{"compound": "LiBeP", "space_group": "P4/nmm, #129", "method": "r²SCAN", "mean Bader basin volume (Li) [Å³]": 3.6, "mean Bader basin volume (Be) [Å³]": 2.2, "mean Bader basin volume (P) [Å³]": 33.3}
{"compound": "NbNiAu", "space_group": "C2/m", "method": "r²SCAN", "reflectance (450 nm) [%]": 55, "reflectance (550 nm) [%]": 55, "reflectance (633 nm) [%]": 56, "reflectance (650 nm) [%]": 56}
{"compound": "FeNi5", "space_group": "C2/m, #12", "method": "r²SCAN", "volume [Å³ per atom]": 10.7}
{"compound": "BaCu9Si4", "space_group": "I4/mcm, #140", "experiment": "volume 14.08 Å³/atom (diffraction)", "method": "r²SCAN", "volume [Å³ per atom]": 13.8}
{"compound": "Rb4LiPa3Te8", "space_group": "R-3m, #166", "method": "r²SCAN+rVV10", "electrons per atom (filled shells, Rb 4p)": 6.0, "band centre from the Fermi level (filled shells, Rb 4p) [eV]": -12.35, "electrons per atom (filled shells, Pa 6d)": 2.4, "electrons per atom (filled shells, Pa 5f)": 1.9, "band centre from the Fermi level (filled shells, Pa 5f) [eV]": -0.80, "electrons per atom (filled shells, Te 5s)": 1.7}
{"compound": "ZrNiAs2", "space_group": "P4/nmm, #129", "method": "r²SCAN", "electrons per atom (filled shells, As 4p)": 3.6, "band centre from the Fermi level (filled shells, As 4p) [eV]": -4.38}
{"compound": "LaCo2Ga2", "space_group": "I4/mmm, #139", "method": "r²SCAN", "remark": "metallic, and in good metals electrons carry most of the heat", "bulk over shear modulus": 1.90, "longitudinal sound speed [km/s]": 4.34, "transverse sound speed [km/s]": 2.41, "mean sound speed [km/s]": 2.69, "Debye temperature [K]": 307, "minimum lattice thermal conductivity [W/(m K)]": 0.75}
{"compound": "Sr2PtHfO6", "space_group": "C2/m, #12", "method": "r²SCAN", "hole mass (along b) [m_e]": 2.3, "hole mass (at 10° from the normal to the ab plane) [m_e]": 2.5, "hole mass (at 10° from a) [m_e]": 3.4}
{"compound": "C30H24N4", "space_group": "P-1, #2", "method": "HSE", "theoretical least direct gap [eV]": 1.10, "theoretical band gap with spin-orbit coupling [eV]": 1.10}
{"compound": "Mg7Ag2Zn2", "space_group": "Imm2, #44", "method": "r²SCAN", "reflectance (450 nm) [%]": 85, "reflectance (550 nm) [%]": 86, "reflectance (633 nm) [%]": 84, "reflectance (650 nm) [%]": 84}
{"compound": "La2Mg4PdAg", "space_group": "Amm2, #38", "method": "r²SCAN", "width of hyperbolic range [eV]": 0.00, "mean interband ε2 from 800 to 2500 nm": 38}
{"compound": "K3TlF6", "space_group": "P2_1/c, #14", "method": "r²SCAN", "electrons per atom (filled shells, K 3p)": 6.0, "band centre from the valence band top (filled shells, K 3p) [eV]": -9.55, "electrons per atom (filled shells, Tl 6s)": 0.6, "band centre from the valence band top (filled shells, Tl 6s) [eV]": -4.06, "electrons per atom (filled shells, Tl 6p)": 0.5, "band centre from the valence band top (filled shells, Tl 6p) [eV]": -1.94}
{"compound": "BSe", "space_group": "Fmm2, #42", "method": "r²SCAN+rVV10", "nearest neighbours (B–B) [Å]": 1.71, "nearest neighbours (B–Se) [Å]": 2.09}
{"compound": "Tb2Ni2Al", "space_group": "Immm, #71", "method": "r²SCAN", "reflectance (450 nm) [%]": 55, "reflectance (550 nm) [%]": 56, "reflectance (633 nm) [%]": 55, "reflectance (650 nm) [%]": 56}
{"compound": "FeNiPt", "space_group": "Cc, #9", "method": "r²SCAN", "states at Fermi level with spin-orbit coupling [per eV per atom]": 0.72, "cohesive energy with spin-orbit coupling [eV/atom]": 4.96}
{"compound": "TiAgZn4", "space_group": "P6/mmm, #191", "method": "r²SCAN", "magnetisation [T]": 0.052, "spin polarisation at Fermi level [%]": 4}